DFT results

SrLaAlTiO6 [F-43m, #216] was studied in r2SCAN, where its computed direct band gap equals 3.30 eV and its computed band gap with SOC equals 3.29 eV.
rutile GeO2 [P42/mnm] was studied in HSE06, where its computed direct band gap equals 3.65 eV. In experiments on GeO2 (P42/mnm), the band gap is 4.68 eV (rutile).
Nb3Sb2Te5 [I-43m] was studied in HSE06, where its computed direct band gap equals 1.50 eV.
the calcium cobalt oxide CaCo2O4 [Cmcm, #63] was studied in HSE06, where its computed direct band gap equals 2.94 eV.
Within r2SCAN, the beryllium aluminum oxide Be2Al2O5 [C2221, #20] is found to have a computed direct band gap of 7.06 eV.
Tl2GaGe2Si2BO12 [I41, #80] was studied in HSE06, where its computed direct band gap equals 5.59 eV.
Within HSE06, InTeSe [P21/c, #14] is found to have a computed direct band gap of 1.52 eV.
Tl3InSe4 [I-42m] was studied in HSE06, where its computed direct band gap equals 1.12 eV.
Within r2SCAN, RbTe2O6 [R-3m, #166] is found to have a computed direct band gap of 1.09 eV.
NF3 [Fd-3] was studied in HSE06, where its computed direct band gap equals 9.44 eV.
Within HSE06, the calcium vanadium oxide Ca3V2O8 [C2/m, #12] is found to have a computed direct band gap of 5.33 eV, a calculated density of 3.41 g/cm3 and a ΔE vs. competing phases of 10 meV per atom. Measurements on Ca3V2O8 (II, trigonal, R3c) find a density of 3.172 g/cm³. Measurements on Ca3V2O8 (R3c) find an optical gap of 3.55 eV (powder, UV-vis diffuse reflectance onset).
Within HSE06, Ga2Al4O9 [P-3c1] is found to have a computed direct band gap of 6.68 eV.